When Ga4Pb4GeS12 (P-421c) is measured, the band gap is 2.28 eV (optical absorption edge). G0W0@r2SCAN, plus r2SCAN's shift by spin-orbit coupling predicts that Ga4Pb4GeS12 [#114] (structure from r2SCAN relaxation) has a theoretical Eg^dir of 3.27 eV. HSE06 with spin-orbit coupling predicts that Bi3CsSe5 [#62] (geometry: r2SCAN-rVV10) has a theoretical Eg^dir of 0.99 eV. Experimentally, Na2ZnSn2S6 (Fdd2) has a band gap of 2.71 eV (orthorhombic). DD-RSH-CAM with spin-orbit coupling gives Na2ZnSn2S6 [Fdd2] (on the r2SCAN+rVV10 structure) a theoretical electronic band gap of 3.68 eV. vdW-DF3-opt2 predicts that Bi4Pd3Ce3 [#220] has a net magnetic moment μ of 0.00 μ_B/atom. RPBE predicts that C1b SnPtMn has an E_f of -0.37 eV/atom. revPBE+D3 gives Rh2O3 [R-3c] a volume of 10.7 Å3/atom. PBE predicts that Hf3Si2 [#127] has an E_f of -0.79 eV/atom. Experiment gives MnFe2Si (Fm-3m) a saturation moment per atom of 0.44 μB (L21, spontaneous magnetisation at 4.2 or 5 K). r2SCAN+D4 predicts that L21 MnFe2Si (remark: in its own antiferromagnetic order) has a net magnetic moment μ of 0.00 μ_B/atom. HSEsol predicts that WCl4 (tungsten tetrachloride) [#12] has a net magnetic moment μ of 0.00 μ_B/atom. HSE06 predicts that orthorhombic silver niobate [#57] has an E_f of -1.94 eV/atom. revPBE predicts that NbBr5 (niobium pentabromide) [#2] (remark: it relaxed far from the starting structure) has a unit-cell parameter a of 8.798 angstrom, a b-axis lattice constant of 10.021 angstrom, a lattice constant c of 11.200 angstrom, an α of 112.87 °, a lattice parameter β of 81.76 ° and a unit-cell parameter γ of 120.10 °. Experimentally, Cu3SbSe4 (I-42m) has a band gap of 0.31 eV (298 K). B3LYP predicts that permingeatite (Cu3SbSe4) has a theoretical electronic band gap of 0.43 eV.